Calculated properties

With HSE03, we obtain for a Pd₃AsSe(001) slab in #12 (6.4 Å film) (remark: doubtful: it includes the strain energy of another functional's geometry) a surface energy of 0.26 J/m².
With r2SCAN, we obtain for the (100) face of indium gallium sulfide (InGaS₂) in #15 (11.7 Å film) an electron affinity of 5.06 eV.
With LDA, we obtain for Ti in P6/mmm a density of states within about 0.4 eV of the Fermi level of 1.118 states/eV per atom.
Calculations on GaHf₄GeC₂ in #187 with MACE-MPA-0 (machine-learned potential) yield a lowest optical phonon at the zone centre (negative if imaginary) of 55.11 cm⁻¹.
Calculations on the Sr-Mg-Ga compound SrMgGa₄ in #191 with SevenNet-0 (machine-learned potential) yield an energy of formation of -0.33 eV per atom.
Calculations on a substitutional Nb impurity at the Sn site (site 2 of 2) in SnSiGe₂ in #26 (1 in 8) with BEEF-vdW (remark: doubtful: it includes the strain energy of another functional's geometry) yield a substitution energy of 2.03 eV.
Experiment gives Fe3Al2Si3 (P-1) a band gap of 0.18 eV (polycrystal, Arrhenius plot of resistivity). With HSEsol, we obtain for iron aluminum silicide (Fe₃Al₂Si₃) in #2 a theoretical widest gap near the Fermi level of 0.951 eV and a theoretical gap between filled and empty levels of 0.951 eV.
Calculations on the Hf-Sc-Pt-Ag compound Hf₂ScPt₂Ag₃ in #38 with r2SCAN-L yield a volume of 19.1 Å³ per atom.